Calculated properties

According to r²SCAN+rVV10, a (10-14) slab of BaCu2Ga in R-3m, #166 has a work function Φ of 2.78 eV.
According to r2SCAN meta-GGA, a (112) slab of Ni12Pt3Al in P4/mmm, #123 has a work function Φ of 4.69 eV.
At the r2SCAN meta-GGA level, a (110) slab of CeMg2Rh in Cmcm, #63 shows a work function Φ of 2.72 eV.
At the r2SCAN meta-GGA level, the (010) surface of VO2 in C2 shows a work function Φ of 4.97 eV. Experimentally, VO2 (P21/c) has a work function of 4.81 eV.
At the r2SCAN meta-GGA level, the (131) surface of Pu2Al3Si4 in Cmce shows a work function Φ of 4.13 eV.
At the r2SCAN meta-GGA level, a (110) slab of ZrTiSb in I4/mmm, #139 shows a work function Φ of 3.23 eV.
According to r2SCAN meta-GGA, a (100) slab of G-phase V6Ni16Si7 has a work function Φ of 4.91 eV.
At the r²SCAN+rVV10 level, a (010) slab of europium in Cmme, #67 shows a work function Φ of 2.86 eV. Experiment gives Eu (bcc, Im-3m) a work function of 2.5 eV (photoemission).
According to r2SCAN meta-GGA, a (112) slab of CeRhZn2 in Cmcm, #63 has a work function Φ of 3.50 eV.
According to r²SCAN+rVV10, a (101) slab of BiIn4Te3 in I4/mmm, #139 has a work function Φ of 4.40 eV.
According to r2SCAN meta-GGA, the (201) surface of Zr3Si2 in P4/mbm has a work function Φ of 3.94 eV.
At the r2SCAN meta-GGA level, a (110) slab of TaGe in P213, #198 shows a work function Φ of 4.69 eV.
According to r2SCAN meta-GGA, a (001) slab of Sc2Zr2N3 in C2/m, #12 has a work function Φ of 3.50 eV.
According to DFT-LDA, the (101) surface of B19 MoIr in Pmma has a work function Φ of 4.71 eV.
According to r2SCAN meta-GGA, a (311) slab of ZrIr2 in Fd-3m, #227 has a work function Φ of 4.52 eV.
According to r2SCAN meta-GGA, a (10-10) slab of UReB3 in P63/mmc, #194 has a work function Φ of 3.88 eV.
At the r²SCAN+rVV10 level, a (31-1) slab of Zr2CuSi2 in C2/m, #12 shows a work function Φ of 4.21 eV.
At the r2SCAN meta-GGA level, the (0001) surface of Mg2Ir3Si in R-3m shows a work function Φ of 3.80 eV.
According to r2SCAN meta-GGA, a (100) slab of RbAuSn3 in I4mm, #107 has a work function Φ of 3.57 eV.
According to r2SCAN meta-GGA, a (116) slab of Zr5Hg2In in I4/mmm, #139 has a work function Φ of 3.89 eV.
According to r2SCAN meta-GGA, the (101) surface of Hf2Ti3C4 in C2/m has a work function Φ of 3.79 eV.
According to DFT-LDA, the (110) surface of TaGa3 in I4/mmm has a work function Φ of 4.27 eV.
According to r²SCAN+rVV10, the (01-13) surface of ScTi2N2 in P-3m1 has a work function Φ of 3.31 eV.
According to r2SCAN meta-GGA, a (12-38) slab of Sc3MgAg4 in R-3m, #166 has a work function Φ of 3.46 eV.